tetragonal Y6Ru4ZnCd in P4/mmm, at p = 3 GPa / DFT-PBEsol / atomic volume: 20 Å3/atom
rhombohedral NiTiO3 in R32, (0001) biaxial strain, ε = -1.5% / SevenNet-l3i5 (machine-learned potential) (remark: not the ground state) / atomic volume: 10 Å3/atom; vs expt.: unstrained NiTiO3 (R-3): volume 10.08 Å³/atom (diffraction)
rhombohedral InAl6Sb7 in R3 / DFT (LDA) / atomic volume: 29 Å3/atom
monoclinic KZnSbBr2Cl4 in C2 / DFT-HSE06 / theoretical lowest direct bandgap: 4.078 eV
cubic VHg in Pm-3m / SCAN+rVV10 (remark: not the ground state) / electronic density of states near the Fermi level (within about 0.2 eV): 1.444 states/eV per atom / mean Fermi speed: 2.987 10⁵ m/s / spin polarization near EF: 67.89 % / largest atomic spin magnetic moment: 2.316 μB / total energy with respect to the P21/m structure: 49.16 meV per atom
VRuMn2 in P4/mmm / vdW-DF-cx (remark: not the ground state) / electronic density of states near the Fermi level (within about 0.2 eV): 1.378 states/eV per atom / mean Fermi speed: 2.996 10⁵ m/s / spin polarization near EF: -3.49 % / largest atomic spin magnetic moment: 1.419 μB
monoclinic SbNSe in P21/c, (001) biaxial strain, ε = +1% / optB88-vdW / theoretical lowest direct bandgap: 1.247 eV
monoclinic C3H9ClSi in P21/m, (100) biaxial strain, ε = +3% / rVV10 (remark: doubtful) / orientationally averaged effective hole mass (harmonic average): 2.126 m_0
monoclinic C14H8S6 in P21/c, at p = 4 GPa / r2SCAN+D3(BJ) / longest C bond length in the first coordination shell: 1.430 Å / volume strain εV: -15.63 %
Pt2S2SeTe in Cm / DFT (LDA) / electronic density of states near the Fermi level (within about 0.2 eV): 0.242 states/eV per atom
monoclinic GaAl3As2P2 in Pm / SevenNet-0 (machine-learned potential) / atomic volume: 22 Å3/atom
L12 Pd3Sn / DFT (LDA) / atomic volume: 15 Å3/atom; vs expt.: volume 15.71 Å³/atom (diffraction)
NaBiTi2O6 in P4mm / MACE-MPA-0 (machine-learned potential) (remark: doubtful: it relaxed to a cell whose proportions differ from the given one's by over 8%) / lowest zone-centre optic mode frequency (negative when imaginary): 88.05 1/cm
tetragonal Cu5SnGe in P4/mmm / PET-OMat-S (machine-learned potential) (remark: without LO-TO splitting) / highest-frequency Γ mode without LO–TO splitting: 244 1/cm
orthorhombic Sn2PbSi5 in Cmm2 / DFT-PBEsol / formation energy from the elements: 0.2 eV atom⁻¹
triclinic Fe3As2O8 in P-1, (001) biaxial strain, ε = +1% / DFT-HSE06 / net magnetic moment μ: 0.9 μB per atom